GW (G0W0@HSE06) gives BiIn2SbS6 in #31 (ε_biax = +1.5% in the (100) plane, all other strains zero) a calculated min. direct gap of 2.784 eV. rev-vdW-DF2 gives 2H-MoTe2 (remark: doubtful: two programs disagree under rev-vdW-DF2) a κL along the c axis at 300 K of 2.562 W/m-K. Experimentally, MoTe2 (P63/mmc) has a thermal conductivity of 2.5 W/(m K) (single crystal, along c, 300 K, TDTR). PBEsol gives In4PbS3 in I4/mmm a C33 of 132.4 GPa, a C44 of 14.47 GPa, a ν (Hill average) of 0.321, a speed of sound (longitudinal, polycrystalline) of 3.683 km s⁻¹, a transverse acoustic velocity vT in polycrystalline form of 1.891 km s⁻¹ and an elastic Debye temperature θD of 219.9 K. r²SCAN+D3(BJ)-ATM gives HfMoInN (hafnium molybdenum indium nitride) in #164 an electronic density of states near the Fermi level (within about 0.2 eV) of 0.642 states/eV per atom. r²SCAN+SOC predicts that LaCuAl3 in I4mm has a cell volume per atom of 20 Å^3/atom. LDA predicts that RbAlBr6 (rubidium aluminum bromide) in #1 (remark: doubtful: it includes the strain energy of another functional's geometry) has a formation energy per atom of -1.3 eV atom⁻¹. PET-OMAD-S (machine-learned potential) gives YSc4InN6 in P-3m1 (remark: without LO-TO splitting) a maximum zone-center phonon frequency (no LO-TO splitting) of 635 cm-1. DSH predicts that Sb2S2Se in R-3m has a calculated band gap Eg of 0.9 eV. Measurements on Sb2S2Se (alloy, Pnma) find a band gap of 1.42 eV (film, optical transmission). LDA predicts that TiAg intermetallic in #51 has a net magnetization of 0.3 μB per atom. PBEsol predicts that Na2HfAs2 in P-3m1 has an electronic density of states near the Fermi level (within about 0.2 eV) of 0.127 states/eV per atom. LDA predicts that fluorite-type NiSi2 ((110) biaxial strain, ε = +2.25%) has an electronic density of states near the Fermi level (within about 0.2 eV) of 0.309 states/eV per atom, a mean magnitude of the group velocity on the Fermi surface of 6.585 10⁵ m/s, a strain energy of 9.960 meV/atom and an average in-plane stress (tensile positive) of 5.454 GPa. PBEsol gives ordered MnS0.25Te0.75 in #160 (using the Zn4STe3 cell parameters) an electronic density of states near the Fermi level (within about 0.2 eV) of 0.745 states/eV per atom, a spin polarization near EF of -30.82 % and a largest atomic spin magnetic moment of 4.164 μB.